KBrO4 (Pnma): theory against experiment

Volume: calculated: r2SCAN meta-GGA 16.39 Å³/atom; HSE06 hybrid DFT 17.44 Å³/atom | measured: 16.50 Å³/atom (diffraction)
Formation energy: calculated: r2SCAN meta-GGA -0.421 eV/atom; HSE06 hybrid DFT -0.325 eV/atom | measured: -287.9 kJ/mol, or -0.4973 eV/atom (formation enthalpy, 298 K); -68.8 kcal/mol, or -0.4972 eV/atom (formation enthalpy, 298 K); -287.61 kJ/mol, or -0.49681 eV/atom (formation enthalpy, single crystal, 298 K)